Calculated properties

When Hf2Ti2Al3 (P6/mmm) is calculated with DFT-PBEsol, the formation energy is -0.29 eV/atom.
When rhombohedral Mg₂HgO₃ (R3̄m, no. 166) is calculated with DFT (r2SCAN), the hole mass (harmonic mean over directions) is 1.149 m_e.
We ran DFT (r2SCAN) on tetragonal Mg₃Y₂Sc (P4/mmm, no. 123) and found that its resistivity from phonons at 300 K (in the basal plane) is 33.93 μΩ cm, its resistivity from phonons at 300 K (along c) is 36.53 μΩ cm, its electron-phonon coupling constant λ is 0.368 and its electrons' mean free path at 300 K is 4.092 nm.
We ran SevenNet-0 (machine-learned potential) on Sc2Ag3 (I4/mmm) and found that its shear modulus (Hill average) is 18.99 GPa, its Young's modulus (Hill average) is 52.86 GPa, its elastic constant C11 is 92.12 GPa, its elastic constant C12 is 74.17 GPa, its elastic constant C13 is 75.17 GPa and its elastic constant C33 is 103.7 GPa.
As measured, unstrained ZnS (4H, P63mc) has a band gap of 3.85 eV. We ran B1WC on 4H-zinc monosulfide (+1.2% uniaxial strain along [11-20]) and found that its calculated smallest direct gap is 3.198 eV.
When HfZrTi2As2 (I4mm) is calculated with MACE-MPA-0 (machine-learned potential), the elastic constant C44 is 81.72 GPa, the Poisson's ratio (Hill average) is 0.288, the longitudinal speed of sound in a polycrystal is 5.684 km/s, the transverse speed of sound in a polycrystal is 3.103 km/s and the elastic Debye temperature is 398.1 K.
When MgCu2HfTe4 (I-42m) (-1% biaxial strain in the (001) plane) is calculated with DFT-PBEsol, the lowest optical phonon at the zone centre (negative if imaginary) is 37.45 cm⁻¹.
When cubic NaLuRuH₆ (F4̄3m, no. 216) (+4.5% shear strain between [110] and [001]) is calculated with SCAN, the calculated band gap is 3.17 eV.
We ran DFT-PBEsol on monoclinic Na₂HgSnS₃Te (Cm, no. 8) and found that its formation energy is -0.58 eV/atom.
We ran DFT (LDA) on orthorhombic IrRh₂ (Immm, no. 71) and found that its density of states within about 0.2 eV of the Fermi level is 1.126 states/eV per atom and its mean Fermi velocity is 4.961 10⁵ m/s.
We ran DFT (r2SCAN) on rhombohedral Na₂TaBiO₆ (R3, no. 146) (-1.6% biaxial strain in the (10-10) plane) and found that its volume is 12.1 Å³/atom.
We ran DFT-PBEsol on monoclinic bismuth vanadium tetraoxide (C2/m, no. 12) (on the lattice of InVO4) and found that its calculated band gap is 1.75 eV.
We ran optB86b-vdW on tetragonal Ca₃CuSn₂ (P4/mmm, no. 123) (remark: doubtful: it includes the strain energy of another functional's geometry) and found that its formation energy is -0.50 eV/atom.
We ran DFT-PBEsol on tetragonal Ba₄MgAl (P4/mmm, no. 123) (on the lattice of Ba4MgIn) and found that its density of states within about 0.2 eV of the Fermi level is 0.903 states/eV per atom.
When half-Heusler CuMgBi (F-43m) (at 3 GPa) is calculated with DFT-PBEsol, the lowest optical phonon at the zone centre (negative if imaginary) is 156.0 cm⁻¹.
We ran DFT (r2SCAN) on In3NbO4 (Imm2) and found that its calculated band gap is 1.64 eV.
When monoclinic GeCu₂O₄ (C2/c, no. 15) is calculated with PBEsol+DMFT, the calculated band gap is 3.52 eV.
We ran PET-OMAD-S+D3(BJ) (machine-learned potential) on monoclinic NaTlCaS₂ (C2/m, no. 12) and found that its formation energy is -1.29 eV/atom.
When rhombohedral Na₂CuRhCl₆ (R3, no. 146) is calculated with DFT-PBEsol, the bulk modulus is 19 GPa.
We ran HISS on tetragonal CrZnAl₂ (I4̄m2, no. 119) (on the lattice of WZnAl2) and found that its density of states within about 0.2 eV of the Fermi level is 0.309 states/eV per atom, its spin polarisation near the Fermi level is -16.01 % and its largest spin moment on one atom is 3.444 μB.
We ran AM05 on B2CO (I-42d) (at 10 GPa) and found that its mean electronic relative permittivity is 5.090, its long-wavelength refractive index (mean over directions) is 2.256 and its birefringence (extraordinary less ordinary index) is 0.018.
When cubic ZrCu₃S₄ (P4̄3m, no. 215) (on the lattice of TiCu3S4) is calculated with SOGGA (remark: doubtful: the average over energy may be far from the value at the Fermi level itself, and can even change the other way), the density of states within about 0.2 eV of the Fermi level is 0.858 states/eV per atom.
We ran hybrid DFT (HSE06) on Hf6NiGe2 (P-62m) (-0.5% uniaxial strain along [0001]) and found that its density of states within about 0.2 eV of the Fermi level is 0.549 states/eV per atom.
When Cs2NaInCl6 (Fm-3m) is measured, the thermal conductivity is 0.43 W/(m K) (single crystal, 295 K, frequency-domain thermoreflectance). We ran DFT (r2SCAN) on double perovskite cesium sodium indium chloride and found that its mean lattice thermal conductivity at 300 K is 0.568 W/(m K) and its mean lattice thermal conductivity at 300 K with a single isotope of each element is 0.569 W/(m K).
We ran EAM (force field) on Au3CuAg2 (C2/m) (-1.5% uniaxial strain along [010]) and found that its volume is 16.0 Å³/atom.
When tetragonal CsGaF₄ (P4/mmm, no. 123) is calculated with hybrid DFT (HSE06), the volume is 16.6 Å³/atom.
When rhombohedral B₅PAs₃Sb (R3m, no. 160) is calculated with DFT-PBEsol, the lowest optical phonon at the zone centre (negative if imaginary) is 82.41 cm⁻¹, the mean electronic relative permittivity is 10.17, the mean lattice thermal conductivity at 300 K is 232.4 W/(m K), the lattice thermal conductivity across the c axis at 300 K is 305.2 W/(m K), the mean lattice thermal conductivity at 300 K with a single isotope of each element is 259.1 W/(m K) and the long-wavelength refractive index (mean over directions) is 3.189.
We ran PET-OMat-S (machine-learned potential) on tetragonal Mg₄CuAl (I422, no. 97) and found that its shear modulus (Hill average) is 17.49 GPa, its Young's modulus (Hill average) is 46.98 GPa, its elastic constant C11 is 63.10 GPa, its elastic constant C12 is 49.30 GPa, its elastic constant C13 is 33.80 GPa and its elastic constant C33 is 90.57 GPa.
We ran DFT-PBEsol on tetragonal VPdGa₂ (P4/mmm, no. 123) (on the lattice of VNiGa2) and found that its density of states within about 0.2 eV of the Fermi level is 0.517 states/eV per atom, its mean Fermi velocity is 3.843 10⁵ m/s, its Drude plasma energy (mean over directions) is 4.539 eV, its Drude plasma energy (in the basal plane) is 4.109 eV, its Drude plasma energy (along c) is 5.294 eV and its resistivity times mean free path, ρλ (mean over directions) is 11.16 10⁻¹⁶ Ω m².
We ran MACE-MPA-0 (machine-learned potential) on monoclinic PdPtAg₁₀ (C2/m, no. 12) and found that its volume is 17.5 Å³/atom.
When tetragonal LaTi₂Ga₄ (I4/mmm, no. 139) is calculated with DFT-PBEsol (remark: without LO-TO splitting), the highest zone-center phonon frequency is 263 cm-1.
We ran DFT-PBEsol on RbLiPtF6 (P312) and found that its lowest optical phonon at the zone centre (negative if imaginary) is 60.83 cm⁻¹, its mean electronic relative permittivity is 2.205, its long-wavelength refractive index (mean over directions) is 1.485 and its birefringence (extraordinary less ordinary index) is -0.044.